Calculations on B3AlN2As2 in P3m1 with MACE-MPA-0 (machine-learned potential) yield a lowest optical phonon at the zone centre (negative if imaginary) of 76.22 cm⁻¹.
Calculations on Cd3ZnSe4 in Pm with r2SCAN meta-GGA yield an electron effective mass of 0.10 m_e.
Calculations on WMo in R-3m (at a pressure of 12 GPa) with DFT (PBE) yield a volume of 16 Å³/atom.
Calculations on GeTe in P6_3mc with DFT-LDA yield an energy relative to the rocksalt structure of 191.8 meV/atom.
With r2SCAN meta-GGA, we obtain for Sr2CrO4 in Fmmm (remark: not the ground state) a magnetic moment of 0.0 μB/atom.
Calculations on Sr2ZrSnO6 in I4/m with r2SCAN meta-GGA yield a calculated band gap of 4.8 eV.
With DFT (PBEsol), we obtain for ZrSi2C2Sn in P3m1 a volume of 16 Å³/atom.
Calculations on Li2Co3NbO8 in R-3m (-1% uniaxial strain along [1-100]) with DFT (PBE) (remark: doubtful) yield a hole mass (harmonic mean over directions) of 2.658 m_e.
Calculations on TaNb4CN4 in Amm2 (applied [010]–[100] shear of +2.25%) with r2SCAN meta-GGA yield a density of states within about 0.2 eV of the Fermi level of 0.310 states/eV per atom, an energy relative to the unstrained cell of 3.369 meV/atom and a shear stress of 4.379 GPa.
Calculations on Ca2Cu in Pnma with DFT (PBEsol) yield a density of states within about 0.4 eV of the Fermi level of 0.768 states/eV per atom.
Calculations on BN in F-43m (at a pressure of 3 GPa) with optB88-vdW yield a volume of 6 Å³/atom. Experiment gives BN (F-43m) at ambient pressure a volume of 5.91 Å³/atom (diffraction).
With MACE-MPA-0 (machine-learned potential), we obtain for MgCdSn2O6 in Pmn2_1 ((001)-plane biaxial strain: +1.5%) an energy relative to the unstrained cell of 4.462 meV/atom and a mean in-plane stress, positive in tension of 3.880 GPa.